DFT results

At the PET-OMat-S (machine-learned potential) level, CdLi₂SiSe₄ in I-4 (uniaxial [100] strain of -2.4%) (remark: without LO-TO splitting) shows a maximum zone-center phonon frequency (no LO-TO splitting) of 400 cm-1.

According to MACE-MPA-0 (machine-learned potential), ScO₂ (scandium dioxide) in P-1 (uniaxial [001] strain of +2%) (remark: without LO-TO splitting) has a maximum zone-center phonon frequency (no LO-TO splitting) of 1004 cm-1.

According to DFT-r2SCAN, yttrium gallium aluminum nitride (YGa₂AlN₄) in I-4 (remark: without LO-TO splitting) has a maximum zone-center phonon frequency (no LO-TO splitting) of 654 cm-1.

According to DFT-PBEsol, cotunnite-type strontium hydride in Pnma (remark: without LO-TO splitting) has a maximum zone-center phonon frequency (no LO-TO splitting) of 1059 cm-1.

At the DFT-r2SCAN level, rubidium lutetium bismuth sulfide (Rb₂LuBiS₄) in P2/m (at p = 4 GPa) (remark: without LO-TO splitting) shows a maximum zone-center phonon frequency (no LO-TO splitting) of 288 cm-1.

At the DFT-r2SCAN level, Sr₄As₂BrI in R-3m (remark: without LO-TO splitting) shows a maximum zone-center phonon frequency (no LO-TO splitting) of 188 cm-1.

At the DFT-r2SCAN level, the Hf-V-Al compound HfVAl₂ in I4/mmm (remark: without LO-TO splitting) shows a maximum zone-center phonon frequency (no LO-TO splitting) of 323 cm-1.

At the PET-OMAD-S (machine-learned potential) level, the La-Rh-In compound La₃Rh₂In₃ in P-62m (remark: without LO-TO splitting) shows a maximum zone-center phonon frequency (no LO-TO splitting) of 144 cm-1.

At the WC level, the Cu-In compound CuIn in P6₃/mmc (remark: without LO-TO splitting) shows a maximum zone-center phonon frequency (no LO-TO splitting) of 244 cm-1.

According to SevenNet-l3i5 (machine-learned potential), RbMgTlF4 in I4mm (remark: without LO-TO splitting) has a maximum zone-center phonon frequency (no LO-TO splitting) of 421 cm-1.

At the DFT-PBEsol level, GaAl3B2P6 in P3m1 (remark: without LO-TO splitting) shows a maximum zone-center phonon frequency (no LO-TO splitting) of 749 cm-1.

At the DFT-r2SCAN level, tetragonal zircon bismuth vanadate (remark: without LO-TO splitting) shows a maximum zone-center phonon frequency (no LO-TO splitting) of 876 cm-1. In the lab, it shows a highest zone-centre phonon of 858 cm⁻¹ (Raman).

At the DFT (LDA) level, Te (tellurium) in P3₁21 (under +3% shear between [0001] and [1-100]) (remark: doubtful: it relaxed to a cell whose proportions differ from the given one's by over 8%; without LO-TO splitting) shows a maximum zone-center phonon frequency (no LO-TO splitting) of 128 cm-1. Experiment gives unstrained Te (P3221) a highest zone-centre phonon of 142 cm⁻¹ (Raman).

According to DFT-r2SCAN, tin mercury sulfide (SnHgS₂) in R3m (remark: without LO-TO splitting) has a maximum zone-center phonon frequency (no LO-TO splitting) of 286 cm-1.

According to DFT-PBEsol, KNaCdSnS4 in I-4 (remark: without LO-TO splitting) has a maximum zone-center phonon frequency (no LO-TO splitting) of 349 cm-1.

According to DFT-r2SCAN, the Ca-Rh-Ni compound Ca₂Rh₃Ni in R-3m (uniaxial [1-100] strain of -2%) (remark: without LO-TO splitting) has a maximum zone-center phonon frequency (no LO-TO splitting) of 263 cm-1.

At the DFT-r2SCAN level, AlB2-type titanium diboride (ε = -2.25% along [11-20], all other strain components zero) (remark: without LO-TO splitting) shows a maximum zone-center phonon frequency (no LO-TO splitting) of 963 cm-1.

At the DFT-r2SCAN level, HfTi2 in P6/mmm (on the lattice of HfZr2) (remark: without LO-TO splitting) shows a maximum zone-center phonon frequency (no LO-TO splitting) of 145 cm-1.

At the HSE03 level, the Y-Pd compound YPd in Cmcm (remark: without LO-TO splitting) shows a maximum zone-center phonon frequency (no LO-TO splitting) of 167 cm-1.

At the DFT-r2SCAN level, Na₂KSbO₄ in I-42m (in the unit cell of RbNa₂SbO₄) (remark: without LO-TO splitting) shows a maximum zone-center phonon frequency (no LO-TO splitting) of 709 cm-1.

At the CHGNet 0.3.0 (machine-learned potential) level, iron cobalt antimonide (FeCo₂Sb) in I4/mmm (-1.5% (001) biaxial strain) (remark: without LO-TO splitting) shows a maximum zone-center phonon frequency (no LO-TO splitting) of 161 cm-1.

According to DFT-HSE06, ZrHfRu2 in P4/mmm (remark: without LO-TO splitting) has a maximum zone-center phonon frequency (no LO-TO splitting) of 268 cm-1.

According to PET-OMat-S (machine-learned potential), indium gallium aluminum antimonide (InGa₅AlSb₇) in R3m (remark: without LO-TO splitting) has a maximum zone-center phonon frequency (no LO-TO splitting) of 307 cm-1.

At the DFT-r2SCAN level, Cs2SeF2Cl4 in I4/mmm (+2.25% uniaxial strain along [110], other dimensions held) (remark: without LO-TO splitting) shows a maximum zone-center phonon frequency (no LO-TO splitting) of 452 cm-1.